DFT results

compound & space group & case & method & remark & result & measured \\
\hline
Ti$_{8}$PtAs$_{4}$Te$_{8}$ & R-3m & - & r²SCAN & - & energy of formation -0.9 eV per atom & - \\
α-NaOH & Cmcm & - & r2SCAN+rVV10 & - & density 2.17 g/cm³; energy above competing phases 12 meV/atom; cohesive energy 3.56 eV/atom & density 2.03 g/cm³, cohesive energy 999.75 kJ/mol (298 K) \\
Sr2ThIr8PbGe2Si6 & P4/mmm & - & r²SCAN & - & volume 18 Å³ per atom & - \\
gadolinite-(Y) (FeBe$_{2}$Y$_{2}$Si$_{2}$O$_{10}$) & - & - & HSE06 (on a learned potential's structures, which DFT didn't relax again where its forces were small, with any size correction from that potential's own relaxations, and in HSE06's lattice) & - & migration barrier for interstitial Cu along the easiest path, by HSE06 1.41 eV & - \\
Tl31Cu(P2O7)8 & P3 & - & r²SCAN & - & volume 17 Å³ per atom & - \\
CaMnSiO5 & C2/c & - & HSE & - & theoretical least direct gap 3.42 eV & - \\
TlV3O8 & P21/m & - & r2SCAN+rVV10 & - & volume 13 Å³ per atom & volume 13.55 Å³/atom (diffraction) \\
zinc bromide (ZnBr$_{2}$) & R-3m & - & r2SCAN+U, scaled to measurement & - & energy of Mn²⁺'s emission from r2SCAN+U 1.81 eV & - \\
ZnMg$_{2}$Cs$_{3}$As$_{3}$ & C2/m & - & r2SCAN+rVV10 & - & volume 29 Å³ per atom & - \\
Sn$_{2}$ZnCa$_{2}$O$_{7}$ & Cmc2$_{1}$ & - & r2SCAN+rVV10 & - & net moment 0.0 μB per atom & - \\
Pb4PtIr3O14 & R-3m & (10-17) surface & GGA-PBEsol & - & surface energy 1.2 J/m² & - \\
AlRu$_{2}$GeSi & P4/mmm & - & r²SCAN & - & bulk modulus 188 GPa & - \\
TaMn$_{2}$Cu$_{3}$O$_{6}$ & C2/m & - & HSE & - & theoretical least direct gap 2.89 eV; density 6.23 g/cm³ & - \\
samarium pyrogermanate pyrochlore & - & - & r²SCAN & 4f moments left out & net moment 0.0 μB per atom & - \\
Gd(CN2)F & Pnma & (001) surface & r²SCAN & - & surface energy 0.6 J/m² & - \\
Cs$_{4}$NaGeWO$_{3}$F$_{9}$ & R3m & - & r²SCAN & - & energy of formation -2.9 eV per atom & - \\
AgBa$_{4}$LiNa$_{2}$Te$_{4}$F$_{4}$ & P-4m2 & - & r2SCAN+rVV10 & - & net moment 0.0 μB per atom & - \\
Na$_{2}$B$_{4}$N$_{5}$H & Pnma & - & GGA-PBEsol & - & bulk modulus 66 GPa & - \\
MoNbTi (11-20) & P3m1 & - & r²SCAN & - & surface energy 2.4 J/m² & - \\
GdBi11Ge12Te36 & C2 & - & r2SCAN+rVV10 & - & bulk modulus 23 GPa & - \\
Mg3(AsO4)2 & Cmce & ion: Cu, by: interstitial, directions: 1 & HSE06 (on a learned potential's structures, which DFT didn't relax again where its forces were small, with any size correction from that potential's own relaxations, and in HSE06's lattice) & - & migration barrier for interstitial Cu along the easiest path, by HSE06 1.09 eV & - \\
PaDyO$_{4}$ & R-3m & - & r²SCAN & - & energy of formation -4.0 eV per atom & - \\
AlZnCuNi (110) & F-43m & - & RPBE & - & adsorption energy of H by RPBE -0.09 eV & - \\
SnLiNaTe$_{2}$ & Pnma & - & r2SCAN+rVV10 & - & density 4.71 g/cm³; cohesive energy 2.98 eV/atom & - \\